DFT results

BaPo(BO3)2 [R-3]
functional: DFT-r2SCAN
effective mass of holes in the a–b plane: 4.3 m0
mh* (∥ c): 3.0 m0

trigonal BiZnInF6 [P312, trigonal]
functional: DFT-r2SCAN
K/G: 8.07
longitudinal wave speed cL: 2.60 km s⁻¹
shear-wave speed cs: 0.85 km s⁻¹
average sound velocity: 0.97 km s⁻¹
Debye temperature (ΘD): 109 K
minimum lattice thermal conductivity: 0.34 W/m·K

trigonal TlCu(SO4)2 [P-3, trigonal]
functional: DFT-r2SCAN
300 K effective density of valence-band states NV: 1.1e+20 cm^-3
energy offset ΔE to the next same-spin valence band: 0.37 eV
separation of the valence-band edges of the two spin channels: 0.11 eV

MgZnSe2 [Cm]
functional: r²SCAN+rVV10 shifted to the HSE06 gap
index of refraction at 589 nm for light polarized perpendicular to the ab-plane: 2.37
real part of the refractive index for E ∥ a at 589 nm: 2.38
b-axis refractive index at 589 nm: 2.39

monoclinic CsZn4(BO3)3 [P2/c, monoclinic]
functional: DFT-r2SCAN
energy offset between the first and second valence bands: 0.00 eV

Sr2SnBiN [P4/mmm]
functional: r²SCAN+rVV10
bulk elastic modulus: 55 GPa

monoclinic Ba5Au [Cm, monoclinic]
functional: DFT-r2SCAN
saturation magnetization: 0.029 T
spin polarization P at the Fermi energy: 14 %

monoclinic Ag4SF4 [C2/m, monoclinic]
functional: DFT-r2SCAN
ε2^inter(3 eV): 2.0
ε2^inter(5 eV): 2.1

hexagonal Ti4ZnGaC2 [P-6m2, hexagonal]
functional: DFT-r2SCAN
Ti-3d N(EF) per eV per Ti atom: 0.72
Zn-3d N(EF) per eV per Zn atom: 0.016
Ga-4s N(EF) per eV per Ga atom: 0.025
Ga-4p N(EF) per eV per Ga atom: 0.17
C-2p N(EF) per eV per C atom: 0.058

monoclinic AgCu2F6 [C2/m, monoclinic]
functional: r²SCAN+U
NN Cu–F separation: 1.91 Å
NN Ag–F separation: 2.12 Å

triclinic ordered Hf0.875Zr0.125O2 [P-1, triclinic]
functional: DFT-r2SCAN
CBM effective mass: 1.80 m0

monoclinic La4Co2Ni5 [P2/m, monoclinic]
functional: DFT-r2SCAN
volume: 19.1 Å^3/atom

monoclinic Sr3Pd3In8 [C2/m, monoclinic]
functional: DFT-r2SCAN
NN Pd–In separation: 2.72 Å
NN Sr–In separation: 3.28 Å

monoclinic Li3ScI6 [C2, monoclinic]
functional: r²SCAN+rVV10
mh* (∥ b): 1.2 m0
mh at 7° to [100]: 1.3 m0
mh* (7° from c*): 1.6 m0

MgSe [P63/m]
functional: r²SCAN+rVV10
calculated volume deformation potential of the minimum direct band gap: -4.09 eV
bulk modulus B: 36.9 GPa
experiment: MgSe (Fm-3m): bulk modulus = 62.8 GPa (powder, energy-dispersive X-ray diffraction under pressure)

monoclinic CsScIn2Br6 [P2_1/c, monoclinic]
functional: r²SCAN+rVV10
average QTAIM atomic volume of Cs: 41.1 Å3
average QTAIM atomic volume of Sc: 10.4 Å3
average QTAIM atomic volume of In: 32.6 Å3
average QTAIM atomic volume of Br: 37.9 Å3

tetragonal Cu4Ag3 [I4/mmm, tetragonal]
functional: DFT-r2SCAN
unscreened free-electron (Drude) plasma energy: 8.65 eV
minimum unscreened plasma energy over polarizations: 8.14 eV
localized surface plasmon resonance quality factor −ε1/ε2 at 633 nm: 2.6
percentage of solar radiation absorbed by an opaque slab: 16 %
T_vis of a 10 nm film: 45 %
spectral width of the hyperbolic regime: 0.00 eV

C3H9AlCl3P [P21/m]
functional: r²SCAN+rVV10
energy offset between the first and second valence bands: 0.00 eV

CsNbO(SO4)2 [Pnma]
functional: DFT-r2SCAN
avg. Bader charge (Cs): 0.94 e
avg. Bader charge (Nb): 2.85 e
avg. Bader charge (S): 4.09 e
avg. Bader charge (O): -1.33 e

BaAg2SnF8 [P2/m]
functional: DFT-r2SCAN
ΔHf: -2.56 eV per atom

trigonal ordered Mg0.5Cd0.5Se [P3m1, trigonal]
functional: r²SCAN+rVV10
avg. Bader charge (Mg): 1.65 e
avg. Bader charge (Cd): 0.82 e
avg. Bader charge (Se): -1.23 e

monoclinic Sn3(PO4)2 [C2/c, monoclinic]
functional: DFT-r2SCAN
mh* (17° from c*): 0.72 m0
mh at 17° to [100]: 3.6 m0
mh* (∥ b): 4.1 m0

tetragonal Sc2NiAu3 [P4mm, tetragonal]
functional: DFT-r2SCAN
avg. Bader charge (Sc): 1.65 e
avg. Bader charge (Ni): -0.47 e
avg. Bader charge (Au): -0.94 e

cubic ScHfPtZn [F-43m, cubic]
functional: DFT-r2SCAN
Sc-3d N(EF) per eV per Sc atom: 0.98
Hf-5d N(EF) per eV per Hf atom: 1.26
Pt-5d N(EF) per eV per Pt atom: 0.40
Zn-3d N(EF) per eV per Zn atom: 0.014